Calculated properties

## Pd9AlIn2 (Immm), +0.8% biaxial strain parallel to (001)
DFT-HSE06 results
V/N: 16 Å³/atom

## MgHgZnTe3 (P2)
DFT-PBEsol results
highest Γ-point phonon frequency of the simulation cell: 265.4 1/cm

## PtRhB2 (F222)
HISS+SOC results
density of states within about 0.4 eV of the Fermi energy: 0.297 states/eV per atom

## TaSn3S5TeSe2 (Pm)
DFT-HSE06 results
computed VBM–CBM gap: 0.0 eV

## Sr2SnO4 (P21/m), on the lattice of Sr2GeO4
DFT-r2SCAN results
computed VBM–CBM gap: 3.4 eV
lab value: unstrained Sr2SnO4 (Cmce): optical gap 4.6 eV (roughly, at an unstated temperature, by optical absorption)

## Ta6RuCo (Pm-3)
optB86b-vdW results
V/N: 17 Å³/atom

## Pd2In3 (P-3m1), +2% [11-20] uniaxial strain
DFT-HSE06 results
remark: doubtful: differences from other cells or methods may come from unequal k-meshes, smearings or other settings; without LO-TO splitting
highest phonon wavenumber at q = 0 (without LO–TO splitting): 187 1/cm

## Pt8Ni2ZnHg (I4/mmm)
PBEsol+SOC results
density of states within about 0.4 eV of the Fermi energy: 1.037 states/eV per atom
maximum local spin moment: 0.663 μB
maximum on-site orbital magnetic moment (absolute value): 0.052 μB

## YTeBr (Pmmn), +2% biaxial strain in the (001) plane
r2SCAN+rVV10 results
E_strain: 7.399 meV/atom
mean in-plane stress σ∥ (positive = tensile): 1.665 GPa

## RbScGeBr3Cl3 (P1)
DFT-r2SCAN results
lowest zone-center optical phonon frequency (negative if imaginary): 20.82 1/cm
orientationally averaged electronic relative permittivity εr,∞: 3.279
direction-averaged n(0): 1.811

## Sc3Co2Pd (P4/mmm)
DFT-PBEsol results
computed VBM–CBM gap: 0.0 eV

## HfAl2 (P6/mmm)
DFT-r2SCAN results
density of states within about 0.2 eV of the Fermi energy: 0.390 states/eV per atom
average band velocity magnitude at EF: 6.797 10⁵ m/s
shear modulus (VRH average): 72.51 GPa
polycrystalline Young's modulus (Hill): 181.2 GPa
elastic constant C11: 206.2 GPa
elastic constant C12: 82.46 GPa

## Ag3NbS4 (I-43m)
DFT-PBEsol results
remark: doubtful
static εr: 24

## Ca3PbS4 (P4/mmm)
DFT-PBEsol results
remark: doubtful
static εr: 21

## Al4N2PSb (Pm), +1.5% uniaxial strain along [001]
DFT-r2SCAN results
computed VBM–CBM gap: 0.0 eV

## Tl2Se (thallium(I) selenide) (P-3m1), in the unit cell of In2Se
vdW-DF-cx results
density of states within about 0.2 eV of the Fermi energy: 0.188 states/eV per atom

## LuCo4Au (F-43m)
vdW-DF results
remark: doubtful
density of states within about 0.2 eV of the Fermi energy: 1.334 states/eV per atom

## BaScPdCd (R3m)
GAM results
remark: doubtful: it relaxed to a cell whose proportions differ from the given one's by over 8%
density of states within about 0.2 eV of the Fermi energy: 1.108 states/eV per atom
average band velocity magnitude at EF: 2.607 10⁵ m/s

## Hg3ZnSeTe3 (Pmm2)
DFT-HSE06 results
computed VBM–CBM gap: 0.3 eV

## MgZn2O3 (I-4m2), pressure: 6 GPa
DFT-r2SCAN results
κl,avg (300 K): 33.92 W/mK
phonon thermal conductivity κph in the plane normal to c at 300 K: 37.31 W/mK
average κL at 300 K (isotopically pure): 36.96 W/mK

## TiPtAuLi (I-4m2)
DFT-r2SCAN results
V/N: 15 Å³/atom

## Zr5C2N3 (P-6m2), in the unit cell of Nb5C2N3
DFT-r2SCAN results
density of states within about 0.2 eV of the Fermi energy: 0.409 states/eV per atom

## TiCo2Ga (Fm-3m)
DFT (LDA) results
magnetization M: 0.2 μB per atom
lab value: saturation moment per atom 0.2 μB (L2_1)

## SbF3 (Ama2), at 2 GPa
HSE06+D3 results
remark: doubtful: two programs disagree under rVV10
cell parameter a: 7.049 angstrom
relative volume change: -8.366 %
lab value: SbF3 (Ama2): a = 7.26, b = 7.46, c = 4.95 Å (diffraction, on the paper's own axes)